First-principles data

tetragonal Zn₂GeSe₄ (space group I4̄) by HSE06 -> calculated energy gap 2.04 eV
triclinic Hf₃SnO₈ (space group P1) by HSE06 -> calculated Eg (direct) 5.38 eV
tellurium-I by r2SCAN+rVV10, Reuss's bound at 300 K -> Reuss-averaged bulk modulus BR at room temperature (r2SCAN+vdW) 17.4 GPa [lab value: bulk modulus 24 GPa]
tetragonal Zr₂TiO₆ (space group P4₂/mnm) by PBE0 -> electronic band gap at the PBE0 level 4.96 eV
tetragonal Sc₄ZrN₄ (space group I4/m) by r2SCAN, from the optical spectrum -> Drude plasma frequency 3.33 eV
A15 trimolybdenum silicide by r2SCAN, intrinsic part, bands filled at 300 K -> r2SCAN spin Hall conductivity with spin polarization parallel to the spin current 0 ħ/e S/cm, r2SCAN SHC -262 ħ/e S/cm
monoclinic Na₄CuO₃ (space group Cc) by r2SCAN+U -> formation energy from the elements -1.30 eV atom⁻¹
trigonal C₅N₆ (space group P3₂21) by r2SCAN+rVV10 -> bulk elastic modulus 11 GPa
(010) monoclinic RbAgPS₃ surface (space group P2₁/c) by r2SCAN -> surface energy γ 0.11 J m⁻²
wurtzite magnesium telluride by r2SCAN -> G-modulus 13 GPa, Young's modulus (Y) 35 GPa
Li3Cu4Al2 (space group P-3m1) by r2SCAN -> G-modulus 42 GPa, Young's modulus (Y) 107 GPa
rhombohedral ordered Hg₀.₂Cd₀.₈S (space group R3m) by r2SCAN+rVV10 -> mass density 5.35 g cm⁻³, decomposition energy (negative if stable) 12 meV atom⁻¹, atomization energy per atom 2.81 eV atom⁻¹ [lab value: Hg0.2Cd0.8S (phase not stated): density 5.492 g/cm³ (orthorhombic, X-ray density from lattice parameters)]
inverse Heusler Fe₂CoAl by r2SCAN -> G-modulus 63 GPa, Young's modulus (Y) 168 GPa
rhombohedral Sb₂TeCl (space group R3̄m) by r2SCAN+rVV10 -> κ_lat along the a axis at room temperature from the phonon Boltzmann equation in r2SCAN 2.33 W/m-K, phonon thermal conductivity along b at room temperature from r²SCAN Boltzmann transport calculations 2.33 W/m-K, κL,c(300 K) from DFT (r2SCAN) + phonon BTE 0.42 W/m-K, phonon mean free path at 50% cumulative lattice thermal conductivity at room temperature (BTE, r2SCAN) 11.3 nm, isotope-pure κph at room temperature, averaged over directions (BTE, r2SCAN) 1.70 W/m-K, Γ_4ph/Γ_total of heat-carrying phonons at room temperature (r2SCAN, BTE) 12.7 %
Sc2Sn2O7 (space group P21/c) by r2SCAN -> volume per atom 13.8 Å^3/atom
(112̄1) trigonal ordered Mg₀.₈Cd₀.₂Te surface (space group P3m1) by r2SCAN+rVV10 -> surface energy γ 0.47 J m⁻²
rhombohedral ordered Mg₀.₇₅Cd₀.₂₅Fe₂ (space group R3m) by r2SCAN -> volume per atom 14.6 Å^3/atom
orthorhombic Tc₂Co (space group Cmcm) by r2SCAN -> bulk elastic modulus 254 GPa
rhombohedral Sc₃CrO₆ (space group R3̄) by Boltzmann equation in r2SCAN -> relative coherence contribution to the lattice thermal conductivity at room temperature (BTE, r2SCAN) 3.71 %, average phonon linewidth-to-frequency ratio at room temperature from the Boltzmann transport equation with r2SCAN 0.94 %
orthorhombic BaIn₂Sb₄ (space group Pnma) by Boltzmann equation in r2SCAN+rVV10 -> relative coherence contribution to the lattice thermal conductivity at room temperature (BTE, r2SCAN) 12.00 %, lattice thermal conductivity anisotropy ratio κ_max/κ_min at room temperature (BTE, r2SCAN) 2.58, lowest directional κL at room temperature (r2SCAN, phonon BTE) 0.62 W/m-K, average phonon linewidth-to-frequency ratio at room temperature from the Boltzmann transport equation with r2SCAN 1.80 %, orientation-averaged phonon thermal conductivity at room temperature from r²SCAN Boltzmann transport calculations 1.03 W/m-K [lab value: thermal conductivity 1.7 W/(m K) (298 K, total, ingot sample, p-type)]
(010) orthorhombic Sc₆Fe₂Tl surface (space group Immm) by r2SCAN -> surface energy γ 1.42 J m⁻²
Sr2GaNbO6 (space group I4/m) by DD-r2SCANH with spin-orbit coupling -> calculated energy gap 5.81 eV [lab value: band gap 3.8 eV (powder, diffuse reflectance)]
monoclinic Cu₂HgGeTe₂Se₂ (space group C2), temperature: 300, mass of: Hg, mass: 112.4 by Boltzmann equation in the hybrid HSE06, with Hg's mass set to 112.4 -> phonon ⟨Γ/ω⟩ at room temperature (HSE06, BTE, modified mass for one element) 3.45 %, relative coherence contribution to the lattice thermal conductivity at room temperature (BTE, HSE06, mass of one element modified) 3.94 %, four-phonon scattering fraction for heat-carrying phonons at room temperature (BTE, HSE06, one element's mass changed) 19.4 %, κL-weighted median phonon MFP at room temperature (HSE06 BTE, one element's atomic mass modified) 93.8 nm
trigonal Sr₂Bi₂Te₅ (space group P3̄m1) by r2SCAN -> bulk elastic modulus 24 GPa